At the DFT-PBEsol level, Ru2Ge (space group P63/mmc) (at 4.5 GPa) shows a density of states within about 0.2 eV of the Fermi level of 1.366 states/eV per atom, a spin polarisation near the Fermi level of -28.59 % and a largest spin moment on one atom of 0.469 μB.
At the SevenNet-l3i5 (machine-learned potential) level, La2FeAlO6 (space group R-3) (+3% biaxial strain in the (0001) plane) shows an energy relative to the unstrained cell of 21.87 meV/atom and a mean in-plane stress, positive in tension of 9.646 GPa.
At the GW (G0W0@PBE) level, cubic perovskite CaSnO3 (space group Pm-3m) (on the lattice of PbSnO3) shows a theoretical smallest direct gap of 3.894 eV.
At the DFT-PBE level, Ge3S2Se (space group P-3m1) shows a formation energy of -0.22 eV per atom.
According to AM05, TiTaAlC (space group P-3m1) has a density of states within about 0.2 eV of the Fermi level of 0.272 states/eV per atom.
At the DFT-PBEsol level, SnN (space group Fm-3m) shows a bulk modulus of 146 GPa.
At the DFT-PBEsol level, Pb2HfTiO6 (space group P4mm) (remark: doubtful) shows a mean electron effective mass of 0.80 electron masses.
At the DFT-PBE level, cubic SrTiO3 (space group Pm-3m) (on the lattice of BaTiO3) shows a theoretical smallest direct gap of 2.067 eV. Experimentally, unstrained SrTiO3 (cubic perovskite, Pm-3m) has a smallest direct gap of 3.77 eV (single crystal, 300 K, spectroscopic ellipsometry).